Simulation summary

compound  space group  system  functional  volume per atom [Å^3/atom]  experimental value
Fe0.75Co0.25Pt  P4/mmm, No. 123  configurationally random alloy  DFT-r2SCAN  13.8  -
ordered In0.125Al0.875N  Cm, No. 8  -  DFT-r2SCAN  11.0  -
SnRuTe  P2_1/c, No. 14  -  DFT-r2SCAN  21.9  -
gamma-magnesium orthogermanate  -  -  DFT-r2SCAN  10.0  volume = 10.01 Å³/atom (diffraction)
Ca4Ir0.5Pd0.5O6  R-3c, No. 167  configurationally random alloy  DFT-r2SCAN  12.7  -
ordered Hf0.75Zr0.25N  P6_3/mmc, No. 194  -  DFT-r2SCAN  11.7  -
β-NaCaAlF6  -  -  DFT-r2SCAN  12.9  volume = 12.95 Å³/atom (diffraction)
Nb3TeS3  P6_3/m, No. 176  configurationally random alloy  r2SCAN+rVV10  20.9  -
Hf1.25Sc3.75Ge4  Pnma, No. 62  configurationally random alloy  DFT-r2SCAN  19.5  -
Fe0.75La0.25Pd3  Pm-3m, No. 221  configurationally random alloy  DFT-r2SCAN  15.4  -
ZrCoP  Pnma, No. 62  -  DFT-r2SCAN  13.8  -
Al0.75Pd0.25F3  R-3c, No. 167  configurationally random alloy  DFT-r2SCAN  11.1  -